DFT results

Ga<sub>3</sub>Zn<sub>7</sub> in P-1, No. 2
functional: GGA-PBEsol
lattice constant a: 3.821 Å
lattice constant b: 5.115 Å
lattice constant c: 8.106 Å
density: 7.274 g/cm³
mean distance to the nearest neighbour: 2.554 Å
shortest distance between two atoms: 2.549 Å

BiRuPb<sub>2</sub>O<sub>6</sub> in P2<sub>1</sub>/c, No. 14
functional: HSE
remark: not the ground state
lattice constant a: 5.637 Å
lattice constant b: 6.160 Å
lattice constant c: 10.09 Å
density: 9.379 g/cm³
mean distance to the nearest neighbour: 2.099 Å
β of the conventional cell: 124.0 °

Y6PSe3S2 in C2/m
functional: r²SCAN
lattice constant a: 6.908 Å
lattice constant b: 11.97 Å
lattice constant c: 7.027 Å
density: 5.236 g/cm³
mean distance to the nearest neighbour: 2.775 Å
β of the conventional cell: 109.1 °

YMo2Si2C in P4/mmm, Ga substituting for Si, 1 in 16
functional: r²SCAN
lattice constant a: 4.203 Å
lattice constant c: 5.302 Å
mean distance from the doped site to its 5 nearest neighbours: 2.591 Å
change in volume per atom: 0.314 %

Cd3S2Se in R3, As substituting for Se (site 2 of 2), 1 in 4
functional: r²SCAN
lattice constant a: 7.278 Å
lattice constant c: 20.82 Å
mean distance from the doped site to its 4 nearest neighbours: 2.595 Å
change in volume per atom: -0.153 %

KGaPo2 in I4/mcm, Pb substituting for Ga, 1 in 8
functional: r²SCAN
lattice constant a: 8.857 Å
lattice constant c: 7.265 Å
mean distance from the doped site to its 4 nearest neighbours: 3.075 Å
change in volume per atom: 1.420 %

AlIr<sub>2</sub>TaSr in I-4m2, No. 119
functional: r²SCAN
lattice constant a: 4.231 Å
lattice constant c: 11.24 Å

Ruddlesden–Popper Sr3Ti2O7 in I4/mmm
functional: GGA-PBEsol
lattice constant a: 3.886 Å
lattice constant c: 20.21 Å
experiment: a = 3.9 Å (Ruddlesden-Popper n=2)

L21 Ru<sub>2</sub>MnSb, Sc<sub>Mn</sub>, 1 in 8
functional: GGA-PBEsol
lattice constant a: 6.179 Å
mean distance from the doped site to its 8 nearest neighbours: 2.716 Å
change in volume per atom: 0.909 %

Ga<sub>6</sub>N<sub>2</sub>P<sub>3</sub>As in P3m1, No. 156, Si<sub>As</sub>, 1 in 4
functional: r²SCAN
lattice constant a: 3.658 Å
lattice constant c: 18.09 Å
mean distance from the doped site to its 4 nearest neighbours: 2.339 Å
change in volume per atom: -0.427 %

Pd<sub>2</sub>Sc<sub>3</sub> in P4/mbm, No. 127
functional: r²SCAN
lattice constant a: 7.317 Å
lattice constant c: 3.714 Å
density: 5.808 g/cm³
mean distance to the nearest neighbour: 2.797 Å
shortest distance between two atoms: 2.787 Å

Be<sub>2</sub>H<sub>4</sub>BNO<sub>3</sub>F<sub>2</sub> in R3, No. 146, Ge<sub>B</sub>, 1 in 4
functional: HSE06+D3
lattice constant a: 4.497 Å
lattice constant c: 19.24 Å
mean distance from the doped site to its 3 nearest neighbours: 1.755 Å
change in volume per atom: 3.312 %

InAu<sub>2</sub>SbBi<sub>2</sub> in R3m, No. 160
functional: GGA-PBEsol
lattice constant a: 4.716 Å
lattice constant c: 24.65 Å
density: 11.00 g/cm³
mean distance to the nearest neighbour: 2.899 Å
shortest distance between two atoms: 2.843 Å

zinc-blende CdSe in F-43m, Be substituting for Cd, 1 in 16
functional: HSE
lattice constant a: 6.076 Å
mean distance from the doped site to its 4 nearest neighbours: 2.293 Å
change in volume per atom: -3.260 %

Pd<sub>3</sub>IrSc<sub>2</sub>Si<sub>4</sub> in C222, No. 21, In<sub>Pd</sub> (4-fold site), 1 in 9
functional: r²SCAN
lattice constant a: 5.532 Å
lattice constant b: 5.536 Å
lattice constant c: 10.56 Å
mean distance from the doped site to its 4 nearest neighbours: 2.581 Å
change in volume per atom: 1.571 %

SnPb<sub>4</sub>Se<sub>2</sub>Te<sub>3</sub> in C2/m, No. 12
functional: r²SCAN
lattice constant a: 7.791 Å
lattice constant b: 4.497 Å
lattice constant c: 18.54 Å
density: 7.686 g/cm³
mean distance to the nearest neighbour: 3.163 Å
β of the conventional cell: 98.05 °

Ni<sub>4</sub>SrO<sub>8</sub> in R-3m, No. 166, Hf<sub>Ni</sub> (site 1 of 2), 1 in 8
functional: GGA-PBEsol
lattice constant a: 5.779 Å
lattice constant c: 17.72 Å
mean distance from the doped site to its 6 nearest neighbours: 2.053 Å
change in volume per atom: 4.005 %

Ga3Al4P4As3 in R3m, Te substituting for P (site 2 of 4), 1 in 12
functional: r²SCAN
lattice constant a: 3.961 Å
lattice constant c: 67.39 Å
mean distance from the doped site to its 4 nearest neighbours: 2.687 Å
change in volume per atom: 1.825 %

RhLi<sub>3</sub>H<sub>4</sub> in Cmcm, No. 63, Ir<sub>Rh</sub>, 1 in 8
functional: r²SCAN
lattice constant a: 3.758 Å
lattice constant b: 8.890 Å
lattice constant c: 8.775 Å
mean distance from the doped site to its 4 nearest neighbours: 1.668 Å
change in volume per atom: 0.089 %

Ti2Co6B in Fm-3m, Pt substituting for Co, 1 in 24
functional: r²SCAN
remark: doubtful
lattice constant a: 7.327 Å
mean distance from the doped site to its nearest neighbour: 2.042 Å
change in volume per atom: 1.514 %

BaMoO4 in P21/m
functional: HSE
lattice constant a: 4.769 Å
lattice constant b: 5.909 Å
lattice constant c: 7.587 Å
density: 4.642 g/cm³
mean distance to the nearest neighbour: 1.893 Å
β of the conventional cell: 95.93 °
experiment: BaMoO4 (I41/a): density = 4.975 g/cm³ (298 K)

Al<sub>12</sub>Ga<sub>3</sub>Zn in P4/mmm, No. 123
functional: r²SCAN
lattice constant a: 4.002 Å
lattice constant c: 16.01 Å

VAg<sub>2</sub>BaS<sub>4</sub> in I222, No. 23
functional: GGA-PBEsol
lattice constant a: 6.447 Å
lattice constant b: 6.988 Å
lattice constant c: 7.940 Å

SnZr<sub>2</sub>HfSe<sub>8</sub> in P-3m1, No. 164
functional: r²SCAN+D3(BJ)
lattice constant a: 3.787 Å
lattice constant c: 24.78 Å

Ga<sub>2</sub>ZnPt<sub>2</sub>, (100)-cut slab, about 14 Å thick (on the ordered crystal's own axes)
functional: GGA-PBEsol
lattice constant a: 3.199 Å
lattice constant b: 6.943 Å
mean distance to the nearest neighbour: 2.529 Å
height between the outermost atoms: 12.71 Å

tantalum monophosphide (TaP) in I4<sub>1</sub>md, No. 109, Te<sub>P</sub>, 1 in 18
functional: r²SCAN
lattice constant a: 3.342 Å
mean distance from the doped site to its 6 nearest neighbours: 2.670 Å
change in volume per atom: 1.767 %

CdPb<sub>2</sub>S<sub>3</sub> in Cmcm, No. 63
functional: HSE
lattice constant a: 5.887 Å
lattice constant b: 17.08 Å
lattice constant c: 5.902 Å
density: 6.971 g/cm³
mean distance to the nearest neighbour: 2.701 Å
shortest distance between two atoms: 2.581 Å

Sc<sub>5</sub>Ge<sub>3</sub> in P6<sub>3</sub>/mcm, No. 193, Mo<sub>Sc</sub> (8-fold site), 1 in 20
functional: r²SCAN
lattice constant a: 7.935 Å
lattice constant c: 5.812 Å
mean distance from the doped site to its 8 nearest neighbours: 2.783 Å
change in volume per atom: -1.848 %

yttrium disilicide (YSi<sub>2</sub>), (110)-cut slab, about 8 Å thick
functional: GGA-PBEsol
lattice constant a: 5.538 Å
lattice constant b: 7.826 Å
mean distance to the nearest neighbour: 2.551 Å
height between the outermost atoms: 7.000 Å

SnAg<sub>2</sub>Au in P4/mmm, No. 123, Mg<sub>Ag</sub>, 1 in 16
functional: r²SCAN
lattice constant a: 4.162 Å
lattice constant c: 4.372 Å
mean distance from the doped site to its 12 nearest neighbours: 2.984 Å
change in volume per atom: 0.193 %

Sn2Si3 in Cm, As substituting for Sn (site 1 of 4), 1 in 12
functional: r²SCAN
lattice constant a: 13.79 Å
lattice constant b: 4.137 Å
lattice constant c: 10.18 Å
mean distance from the doped site to its 4 nearest neighbours: 2.491 Å
change in volume per atom: -1.560 %

pyroxene-type iron metagermanate
functional: r²SCAN
lattice constant a: 9.875 Å
lattice constant b: 9.049 Å
lattice constant c: 5.174 Å
density: 5.179 g/cm³
mean distance to the nearest neighbour: 1.810 Å
β of the conventional cell: 101.8 °
experiment: a = 9.787, b = 9.132, c = 5.195 Å (powder, X-ray diffraction, on the paper's own axes)